First-principles data

Q: What does r²SCAN+D4 give for the (001) surface of PtC8S4F12 [P21/c]?
A: The γ_surf is 0.09 J/m^2.

Q: What does r²SCAN give for intermetallic Sc₃Sn [P6₃/mmc]?
A: The average energy of a set of vacancies is 1.49 eV.

Task: estimate the r²SCAN+rVV10 result for CdGe₂O₅ [P1̄].
Answer: compression modulus 150 GPa

Q: What does PBEsol give for alpha-WB?
A: The compression modulus is 362 GPa.
In the lab, WB (I41/amd) shows a bulk modulus of 381 GPa (powder, radial X-ray diffraction in a diamond anvil cell to 36 GPa).

Q: What does r²SCAN+rVV10 give for gadolinium hafnium oxide (Gd₂Hf₂O₇) [Fd3̄m]?
A: The ρ is 8.98 g/cc, the energy above the convex hull of competing phases is -1 meV atom⁻¹ and the cohesive energy is 7.67 eV/atom.

Task: estimate the r²SCAN+rVV10 result for a neutral tellurium vacancy (V(Te)) in magnesium mercury telluride (Mg₃HgTe₄) [P4̄3m] (Te-rich).
Answer: E_form 2.62 eV

Task: estimate the HSE06 result for WMgSrBaO₆ [P4/nmm].
Answer: formation enthalpy -2.79 eV/atom

Task: estimate the r²SCAN result for calcium manganese oxide (CaMn₂O₄) [Pbcm].
Answer: frequency of the softest optical mode at the Brillouin-zone center 92 cm⁻¹

Task: estimate the r²SCAN result for the (011) face of intermetallic HfIrCu [Imma].
Answer: γ_surf 2.18 J/m^2

Task: estimate the r²SCAN result for Fe13Co3 [Pm-3m].
Answer: net magnetization 2.47 Bohr magnetons per atom

Q: What does r²SCAN give for intermetallic BaRhSn [P4/nmm]?
A: The ρ is 6.79 g/cc, the energy above the convex hull of competing phases is 32 meV atom⁻¹, the cohesive energy is 4.22 eV/atom and the D(EF) is 0.93 per eV per atom.

Q: What does r²SCAN give for AgAsSe₂ [R3̄m]?
A: The ρ is 6.59 g/cc, the energy above the convex hull of competing phases is 69 meV atom⁻¹ and the cohesive energy is 2.78 eV/atom.

Task: estimate the r²SCAN result for CuAlSeS [I212121].
Answer: shear modulus 35 GPa and E-modulus 90 GPa

Q: What does r²SCAN give for Hf₄CN₄ [I4/m] (no spin)?
A: The average volume per atom is 14.2 Å³ per atom.

Q: What does r²SCAN give for intermetallic Ni₃Cu [I4/mmm]?
A: The shear modulus is 88 GPa and the E-modulus is 232 GPa.

Q: What does r²SCAN give for MnAg₂₄Sb₇O₃₂ [C2]?
A: The shear modulus is 21 GPa and the E-modulus is 59 GPa.